DFT results

ilmenite-type LiTaO3 (space group R-3) | PBE | calculated VBM–CBM gap 4.48 eV [lab value: LiTaO3 (R3c): band gap = 4.7 eV]
UO3 (space group Pm-3m) | HSE06 | calculated VBM–CBM gap 3.27 eV [lab value: band gap = 2.17 eV (experimental value quoted from Idriss)]
RbMnI3 (space group P63/mmc) | r2SCAN+U | E_form -1.20 eV atom⁻¹
Ba2CoO3(O2) (space group Cmcm) | r2SCAN+U | crystallographic density Dx 5.73 g/cm3 | energy relative to competing phases 25 meV/atom | DOS at the Fermi level 0.38 per eV per atom
RbBi2F7 (space group R-3m) | r2SCAN | calculated VBM–CBM gap 5.11 eV
Sr2Pb (space group Fm-3m) | r2SCAN+rVV10 | crystallographic density Dx 4.93 g/cm3 | crystal binding energy relative to isolated atoms 3.01 eV atom⁻¹
LaEuTi2O6 (space group Imm2) | r2SCAN (remark: the magnetic order is undecided) | highest magnetic moment on any atom 6.63 μ_B | magnetization 0.64 T | absolute value of the spin polarization at EF 4 % | min(E_non-FM) − EFM 3 meV per magnetic atom
3R-AgScO2 | r2SCAN+rVV10 | crystallographic density Dx 5.63 g/cm3 | energy relative to competing phases -24 meV/atom | crystal binding energy relative to isolated atoms 5.80 eV atom⁻¹